Computed values

r2SCAN meta-GGA predicts that tetragonal ZrH2 has a ΔE for H2 release of 1.85 eV per molecule and a relative mass loss Δm/m_0 for the first H2 release step of 1.08 %. GGA-PBEsol predicts that TiTa2W2B4C3 (space group #187) has a G of 266.3 GPa and a Young's modulus of 631 GPa. r2SCAN+rVV10 predicts that AgZn2GaS4 (space group #31) has a G of 28 GPa and a Young's modulus of 74 GPa. r2SCAN+rVV10 predicts that Ag2GaIO6 (space group #148) has a G of 60 GPa and a Young's modulus of 161 GPa. r2SCAN+rVV10 predicts that Rb3Cr2Se4 (space group #15) has a mass density of 3.97 g cm⁻³, an energy above the lowest-energy combination of other phases of 68 meV/atom and a cohesive energy of the solid of 3.35 eV atom⁻¹. HSE06 hybrid DFT gives PbBiFeMoO6F (space group Cc) an average altermagnetic splitting ⟨ΔE⟩ from HSE06 of 0.060 eV. r2SCAN meta-GGA gives the Co2TiSi(120) surface (space group #62) a surface energy per unit area of 2.05 J m-2. r2SCAN meta-GGA predicts that CuAsO3 (space group #12) has a G of 47 GPa and a Young's modulus of 126 GPa. r2SCAN+U predicts that LaMo2O6 (space group Pc) has a G of 75 GPa and a Young's modulus of 198 GPa. r2SCAN+rVV10 predicts that Bi2WO7 (space group #5) has a ΔE_f of -1.65 eV atom⁻¹. r2SCAN meta-GGA gives CaCrSi (space group #129) a K_0 of 60 GPa. Measurements on CoTe2 (Pnnm) find a volume of 21.60 Å³/atom (diffraction) and a formation enthalpy of -19.5 kcal/mol, or -0.282 eV/atom (measured at 603-723 K, corrected to 298 K with estimated heat capacity change, emf cell). DFT-LDA predicts that mattagamite (CoTe2) (compare: elements) has a LDA equilibrium volume of 20.46 Å^3/atom, an E_f (LDA) of -0.258 eV atom⁻¹ and a maximum local magnetic moment (LDA) of 0.00 Bohr magnetons.